Computed values

Sc2H2IBr3 (space group P3m1) by r2SCAN → calculated minimum vertical band gap 2.733 eV
YFeOSe2 (space group C2/m) by AM05 → calculated band-gap energy 0.00 eV
AgZnGaS3 (space group Cm) by rev-vdW-DF2 → electron effective mass m* 0.14 m₀
digallium pentatelluride (space group I4/m) by HSE06 → calculated minimum vertical band gap 1.698 eV; vs experiment: Ga2Te5 (I4/m): smallest direct gap 1.36 eV (film, optical absorption corrected for scattering)